Calculated properties

K4ZnBiSb (R3m) by SCAN+rVV10 -> cell volume per atom 42.6 Å3/atom
PbTiAlSnO6 (Pm, No. 6) by SevenNet-l3i5 (machine-learned potential) -> ω_max(Γ) of the simulation cell 801.8 cm^-1
Sr2ZnO2ClBr (I4mm, No. 107) by HSE06+BSE -> lowest direct exciton binding energy 0.612 eV, n_BSE(589 nm) 1.985
SrPtAl (P-62m, No. 189) by HSE12s (remark: without LO-TO splitting) -> highest optical phonon frequency at Γ 312 cm^-1
AuCuAl2Se4 (I-4, No. 82), +1.12% shear strain between [100] and [001] by DFT-r2SCAN -> calculated band-gap energy 1.07 eV
MgLa2SiO6 (I4/m, No. 87), -1.2% biaxial strain in the (001) plane by MACE-MPA-0 (machine-learned potential) -> cell volume per atom 11.1 Å3/atom
MnO (Cmc21, No. 36) by r2SCANh (remark: doubtful: it relaxed to a cell whose proportions differ from the given one's by over 8%) -> net magnetization 0.00 Bohr magnetons per atom
HfPtSi (F-43m), at 7.5 GPa by DFT-PBEsol (remark: without LO-TO splitting) -> highest optical phonon frequency at Γ 285 cm^-1
KBa2BiO5 (Immm, No. 71) by DFT-PBEsol -> lowest optical phonon frequency at Γ (imaginary shown as negative) -30.90 cm^-1, orientationally averaged electronic relative permittivity ε_r,∞ 4.337, static refractive index n(0) averaged over directions 2.083
Nb2RuZn (P4/mmm, No. 123) by PET-OMAD-S (machine-learned potential) -> cell volume per atom 15.7 Å3/atom
InAl2P3 (I-4m2, No. 119), +1% uniaxial strain along [001] by DFT (LDA) -> cell volume per atom 21.8 Å3/atom
CuAgGa2Br8 (C2, No. 5), at 1.5 GPa by PET-OMAD-S (machine-learned potential) -> cell volume per atom 27.2 Å3/atom
LiBr (P42/mnm, No. 136) by DFT-PBEsol -> a 6.973 Å, length of lattice vector c 4.200 Å, ρ 2.825 g/cm³, mean nearest-neighbour (NN) spacing 2.499 Å; vs measured: LiBr (Fm-3m): density 3.47 g/cm³ (single crystal, 298 K)
Ge2Si (P-62m) by mBEEF (remark: doubtful: it includes the strain energy of another functional's geometry) -> E_form 0.55 eV per atom
KLiZnTe2 (P3m1) by optB86b-vdW -> CBM effective mass 0.13 m_0
ZnY2F8 (C2/m, No. 12) by SevenNet-0 (machine-learned potential) -> lowest optical phonon frequency at Γ (imaginary shown as negative) 96.32 cm^-1
Mo2N (R-3m) by DFT-HSE06 -> cell volume per atom 11.7 Å3/atom; vs measured: Mo2N (I41/amd): volume 11.76 Å³/atom (diffraction)
ZrBiSe (Immm, No. 71) by DFT-r2SCAN -> E_form -0.89 eV per atom
Au2HgSnSeTe3 (Cm, No. 8) by DFT-PBEsol -> E_form -0.07 eV per atom
MgYNS (P4/mmm) by PET-OMat-S+D3(BJ) (machine-learned potential) -> cell volume per atom 16.0 Å3/atom
La2NiIr (Cm) by DFT-HSE06 -> DOS within ~0.4 eV of E_F 0.756 states/eV per atom, ω_max(Γ) of the simulation cell 264.1 cm^-1, energy relative to the composition-weighted average of LaIr and LaNi in their R-3m forms -32.68 meV/atom
Ba5Sb4 (Cmce, No. 64) by DD-RSH-CAM -> calculated band-gap energy 0.81 eV
LaMnAsO6 (P312, No. 149), on the lattice of LaMnSbO6 by MS0 -> max. atomic spin moment m_s 2.744 μ_B
Lu2O3 (Pnma, No. 62) by DFT-PBEsol -> calculated band-gap energy 2.64 eV; vs measured: Lu2O3 (Ia-3): band gap 5.5 eV
Mg2CuGaSe4 (I-42m) by DFT (LDA) -> E_form -0.81 eV per atom
Cs2PbCl5Br (I4mm, No. 107) by DFT-PBEsol (remark: without LO-TO splitting) -> highest optical phonon frequency at Γ 260 cm^-1
BaCaTiSe4 (P4/nbm) by DFT-PBEsol (remark: without LO-TO splitting) -> highest optical phonon frequency at Γ 359 cm^-1
MoVSe4 (P-6m2, No. 187), on the lattice of MoVS4 by DFT-HSE06 (remark: doubtful) -> calculated band-gap energy 0.39 eV
B3P2Sb (P3m1, No. 156), +1% biaxial strain in the (0001) plane by DFT-r2SCAN -> cell volume per atom 14.0 Å3/atom
Sr2CuO2F2 (I4/mmm, No. 139) by DFT-r2SCAN -> E_form -2.87 eV per atom
InGaB2N4 (I-42m, No. 121) by DFT-HSE06 -> calculated smallest direct gap 3.333 eV
InAlCl6 (C2, No. 5), +0.5% biaxial strain in the (001) plane by PET-MAD-S 1.6+D3(BJ) (machine-learned potential) -> lowest optical phonon frequency at Γ (imaginary shown as negative) 83.01 cm^-1